| Crystal | Symmetry | Case | Theory | Remark | Result | experiment |
|---|---|---|---|---|---|---|
| ordered W0.375Mo0.625N | Pmm2, no. 25 | Pmm2 order with 31% unlike pairs | r2SCAN meta-GGA | - | formation energy -0.46 eV/atom | - |
| Ge2As2Te5 | P-3m1, no. 164 | -0.8% biaxial strain in the (0001) plane | rSCAN | doubtful: the gap is so narrow that the bands may be inverted | mean electron effective mass 0.06 m_e | - |
| BaCo3Tl2Pb4 | Cmcm, no. 63 | - | DFT (PBE) | - | largest spin moment on one atom 1.020 μB | - |
| CoZnAsBr | R3m, no. 160 | -2.4% biaxial strain in the (0001) plane | DFT (PBEsol) | - | lattice constant a 3.414 Å; lattice constant c 22.40 Å; density 6.150 g/cm³; mean distance to the nearest neighbour 2.305 Å; shortest distance from Br to its first shell of neighbours 2.365 Å; longest distance from Br to its first shell of neighbours 2.581 Å | - |
| arsenic triselenide | C2/m, no. 12 | - | PBE+D3(BJ) | - | lattice constant a 13.25 Å; lattice constant b 3.747 Å; lattice constant c 9.280 Å; density 5.607 g/cm³; mean distance to the nearest neighbour 2.533 Å; β of the conventional cell 95.99 ° | a = 13.37, b = 3.73, c = 9.31 Å (powder, diffraction, on the paper's own axes); As2Se3 (monoclinic, P21/c): density 4.85 g/cm³ (single crystal, 293 K) |
| Cd3In2SiO8 | Cm | -2% biaxial strain in the (100) plane | MACE-MPA-0 (machine-learned potential) | - | volume 13.4 Å³/atom | - |
| HfZrTiN3 | Imm2 | - | PET-OMAD-S (machine-learned potential) | - | volume 10.9 Å³/atom | - |
| Be3HgO4 | Amm2, no. 38 | - | HSEsol | - | theoretical smallest direct gap 2.543 eV | - |
| Sr2ZrSnO6 | Amm2, no. 38 | - | MACE-MPA-0 (machine-learned potential) | - | bulk modulus 134 GPa | - |
| Y2Sc3N5 | R-3m, no. 166 | - | PET-OMAD-S (machine-learned potential) | - | elastic constant C44 143.3 GPa | - |
| YSeH | P-6m2, no. 187 | - | DFT (PBE) | without LO-TO splitting | highest zone-center phonon frequency 1052 cm-1 | - |
| TaMoN2 | P-6m2, no. 187 | - | MACE-MPA-0 (machine-learned potential) | - | volume 10.5 Å³/atom | - |
| MnRhSi | Pnma, no. 62 | - | DFT (PBE) | - | formation energy -0.57 eV/atom | - |
| GdCoGaAl3 | Pmma, no. 51 | - | PBE+U | - | lattice constant a 7.611 Å; lattice constant b 4.004 Å; lattice constant c 6.781 Å | - |
| Li4SnH4 | I4/m, no. 87 | on the lattice of Li4VH4 | DFT (PBEsol) | - | density of states within about 0.2 eV of the Fermi level 0.168 states/eV per atom | - |
| InB7P8 | Pmm2 | - | PBE+D3(BJ) | - | volume 16.4 Å³/atom | - |
| Ba3Al2Si2 | Immm, no. 71 | - | DFT (PBEsol) | - | theoretical band gap 0.00 eV | - |
| ordered KO3I0.5Br0.5 | Cm, no. 8 | - | DFT (PBEsol) | - | hole mass (harmonic mean over directions) 0.590 m_e; shear modulus (Hill average) 15.80 GPa; Young's modulus (Hill average) 38.93 GPa; Poisson's ratio (Hill average) 0.232; longitudinal speed of sound in a polycrystal 3.474 km/s; transverse speed of sound in a polycrystal 2.053 km/s | - |
| NbMoS4 | P-6m2, no. 187 | +1% uniaxial strain along [1-100] | PBE+D3(BJ) | - | theoretical band gap 0.00 eV | - |
| CsLuSeTe | Pmm2, no. 25 | - | PW91 | - | theoretical smallest direct gap 1.559 eV | - |
| K2CuPCl6 | Fm-3m, no. 225 | - | SevenNet-l3i5 (machine-learned potential) | - | volume 24.5 Å³/atom | - |
| Si4GeC3 | P-43m, no. 215 | +2% uniaxial strain along [111], other dimensions held | DFT-LDA | doubtful | density of states within about 0.2 eV of the Fermi level 0.103 states/eV per atom | - |
| Na3Cu5O4 | Cm, no. 8 | - | DFT (PBEsol) | - | density 4.575 g/cm³; mean distance to the nearest neighbour 1.939 Å; lattice constant a 5.720 Å; lattice constant b 6.030 Å; lattice constant c 9.523 Å; β of the conventional cell 95.14 ° | - |
| BaHgO2 | R-3m, no. 166 | +2.4% uniaxial strain along [1-100], other dimensions held | DFT-LDA | - | mean electron effective mass 0.54 m_e | - |
| SnS | Pnma | +2% uniaxial strain along [001] | HSE06@PBE | - | theoretical smallest direct gap 1.248 eV | unstrained SnS (orthorhombic, Pnma): smallest direct gap 1.3 eV (bulk) |
| ordered ZnS0.5Te0.5 | P3m1, no. 156 | - | DFT-LDA | - | volume 22.7 Å³/atom | - |
| GeSi2O6 | C2 | +1% uniaxial strain along [001] | DFT (PBEsol) | - | volume 13.1 Å³/atom | - |
| ZnRuP2 | R3m, no. 160 | - | DFT (PBE) | - | volume 19.2 Å³/atom | - |
| trigonal Te | P3121 | - | AM05 | - | volume 32.2 Å³/atom | volume 33.77 Å³/atom (diffraction) |
| MgSnSe2 | P4/nmm, no. 129 | - | r2SCAN meta-GGA | - | mean electron effective mass 0.50 m_e | - |
| NbW2MoSe8 | Pmm2, no. 25 | +2% uniaxial strain along [001] | rev-vdW-DF2 | - | lattice constant a 3.328 Å; lattice constant b 12.87 Å; lattice constant c 5.905 Å; density 7.801 g/cm³; mean distance to the nearest neighbour 2.555 Å; shortest distance from Se to its first shell of neighbours 2.548 Å | - |
| KNa4LiSb2 | R-3m | - | SevenNet-0+D3(BJ) (machine-learned potential) | - | lowest optical phonon at the zone centre (negative if imaginary) 47.43 cm⁻¹ | - |